{"formula": "iron gold gallium telluride (Fe2AuGaTe4)", "sg": "I-42m", "xc": "HSE06 fit to orders, Monte Carlo", "remark": "classical, and 321 K with the quantum factor", "T_N from exchange constants fitted to HSE06 energies of spin configurations [K]": 214}
{"formula": "MoO(PO4)", "sg": "Cc", "case": "transition: Néel", "xc": "HSE06 fit to orders, Monte Carlo", "T_N from exchange constants fitted to HSE06 energies of spin configurations [K]": 12, "lab value": "MoO(PO4) (P4/n): Néel temperature 16.2 K (by neutron diffraction, on a single crystal)"}